Calculated properties

| crystal | symmetry | system | measured | theory | remark | highest-frequency Γ mode without LO–TO splitting [1/cm] |
|---|---|---|---|---|---|---|
| GeMoN2F4 | Amm2 | - | - | PET-MAD-S 1.6+D3(BJ) (machine-learned potential) | without LO-TO splitting | 1211 |
| zinc-blende cadmium selenide | F-43m | - | zone-centre TO phonon 169 cm⁻¹ (zincblende, 300 K) | DFT-PBE | without LO-TO splitting | 155 |
| InB3P4 | P-43m | - | - | MACE-MPA-0 (machine-learned potential) | without LO-TO splitting | 473 |
| hcp copper | - | biaxially strained by -1.2% in the (11-20) plane | - | DFT-PBEsol | without LO-TO splitting | 275 |
| KYMo2O6 | P-6m2 | - | - | MACE-MPA-0 (machine-learned potential) | without LO-TO splitting | 694 |
| strontium stannate | Imma | - | - | revPBE+D3 | without LO-TO splitting | 690 |
| fluorite hafnium dioxide | - | - | HfO2 (P21/c): highest zone-centre phonon 773 cm⁻¹ (Raman scattering) | PET-MAD-S 1.6 (machine-learned potential) | without LO-TO splitting | 599 |
| Si2GeSn | R3m | - | - | DFT-PBE | without LO-TO splitting | 423 |
| magnesium germanium nitride | P3m1 | - | - | RPBE | without LO-TO splitting | 764 |
| Ta2NbN3 | P-6 | - | - | MACE-MPA-0 (machine-learned potential) | without LO-TO splitting | 547 |
| Ga3NPAs | Cm | - | - | PET-MAD-S 1.6 (machine-learned potential) | without LO-TO splitting | 571 |
| Cd2BeS2Se | Imm2 | - | - | PET-OMAD-S (machine-learned potential) | without LO-TO splitting | 501 |